Calculated properties

With HSE06, we obtain for Ba2CdAs2 in Cmc2_1 a calculated lowest direct bandgap of 1.02 eV and a calculated band gap with SOC of 0.97 eV.

Calculations on MgZn2S3 in Cc with r²SCAN yield a calculated lowest direct bandgap of 3.12 eV.

With HSE06, we obtain for SiS2 in P21/c a calculated lowest direct bandgap of 4.35 eV.

With HSE06, we obtain for HP-Bi2O3 a calculated lowest direct bandgap of 2.73 eV, a calculated band gap with SOC of 2.62 eV, a crystallographic density Dx of 9.48 g/cm3 and a signed distance to the hull of all other phases (positive above) of 51 meV per atom. Experimentally, Bi2O3 (P21/c) has an optical gap of 2.79 eV (at an unstated temperature, by diffuse reflectance, on a powder of microrods). Experimentally, Bi2O3 (bismite, P21/c) has a density of 9200 kg/m³ (298 K). Experimentally, Bi2O3 (β, tetragonal, P-421c) has a band gap of 2.58 eV.

Calculations on PbAl2Br8 in C2/m with HSE06 yield a calculated lowest direct bandgap of 4.72 eV.

Calculations on Sr2MnHfO6 in I4/m with r²SCAN+U yield a calculated lowest direct bandgap of 2.31 eV and a calculated band gap with SOC of 2.30 eV.

With HSE06, we obtain for MgSn(CO3)2 in R-3 a calculated lowest direct bandgap of 5.03 eV.

With HSE06, we obtain for CsHoZnTe3 in Cmcm (remark: 4f levels left out) a calculated lowest direct bandgap of 2.16 eV and a calculated band gap with SOC of 1.91 eV. In experiments on it, the band gap is 2.12 eV (orthorhombic, approximate) and the band gap is 2.12 eV (approximate value).

Calculations on Si2(CN2)N2 in Pba2 with HSE06 yield a calculated lowest direct bandgap of 5.95 eV.

With HSE06, we obtain for Hg2Cd2ZnSe5 in C2 a calculated lowest direct bandgap of 0.93 eV and a calculated band gap with SOC of 0.82 eV.

Calculations on Ca3V2O8 in C2/m with HSE06 yield a calculated lowest direct bandgap of 5.30 eV. Experimentally, Ca3V2O8 (R3c) has an optical gap of 3.5 eV (fundamental absorption boundary, optical absorption).

With HSE06, we obtain for AgZnInTe3 in Cm a calculated lowest direct bandgap of 0.97 eV.

With HSE06, we obtain for K2NiP2 in Cmcm a calculated lowest direct bandgap of 1.93 eV, a crystallographic density Dx of 2.67 g/cm3 and a signed distance to the hull of all other phases (positive above) of -94 meV per atom.

Calculations on CaNb2O4 in Pbcm with HSE06 yield a calculated lowest direct bandgap of 2.35 eV and a calculated band gap with SOC of 2.14 eV.

With HSE06, we obtain for Na2VO3 in Pnma a calculated lowest direct bandgap of 3.66 eV.

Calculations on beta-BiFeO3 in Pnma with r²SCAN+U yield a calculated lowest direct bandgap of 2.25 eV.